DFT results

TM gives BeNaAgSiSe4 (I-4) a volume of 22.2 Å³/atom.

HSE06 predicts that TiMoGeC3 (P3m1) (+1.6% biaxial strain in the (0001) plane) has a volume of 12.7 Å³/atom.

r2SCAN+D3(BJ)-ATM gives the hafnium zinc nitride Hf2ZnN (R-3m) (ε_biax = +2.4% in the (0001) plane) a volume of 15.7 Å³/atom.

HSE06 predicts that ScAl2Ga2N5 (R3m) has a volume of 11.6 Å³/atom.

r2SCAN gives ordered Cs3AuI1.5Br0.5 (C2) a volume of 53.8 Å³/atom.

rev-vdW-DF2 predicts that the Mg-Sc compound Mg3Sc (P6_3/mmc) (remark: doubtful: the cell isn't fully relaxed) has a volume of 23.1 Å³/atom.

PBEsol predicts that the scandium titanium nitride Sc4TiN4 (I4/m) has a volume of 12.0 Å³/atom.

r2SCAN predicts that CaAg3Ga2 (Cmmm) (-2% biaxial strain in the (001) plane) has a volume of 18.9 Å³/atom.

r2SCAN predicts that the lithium niobium bismuth oxide Li3Nb2BiO9 (P-3m1) has a volume of 12.7 Å³/atom.

vdW-DF3-opt2 gives Li2PbGeSe4 (I-42m) a volume of 23.6 Å³/atom.

PBEsol gives the calcium tungsten oxide CaWO4 (P2/c) (ε_biax = -1.6% in the (100) plane) a volume of 12.4 Å³/atom. In the lab, unstrained CaWO4 (I41/a) shows a volume of 13.02 Å³/atom (298 K, diffraction).

SCAN predicts that delta-AuSn (P6_3/mmc) has a volume of 22.3 Å³/atom. Measurements on AuSn (P63/mmc) find a volume of 22.35 Å³/atom (diffraction).

rigid-ion Morse (force field) gives rhombohedral Ca3SiO5 (R3m) (-1.2% biaxial strain in the (10-10) plane) a volume of 13.8 Å³/atom. Experimentally, unstrained Ca3SiO5 (R3m) has a volume of 13.10 Å³/atom (diffraction).

MS-B86bl predicts that the gallium vanadium oxide GaVO4 (Cmcm) has a volume of 11.9 Å³/atom.

PET-OMAD-S (machine-learned potential) gives Nb2CSi (P6_3/mmc) a volume of 13.7 Å³/atom.

MACE-MPA-0 (machine-learned potential) gives the strontium tantalum oxide Sr2Ta2O7 (C2/m) a volume of 18.3 Å³/atom. When Sr2Ta2O7 (Cmc21) is measured, the volume is 13.84 Å³/atom (diffraction).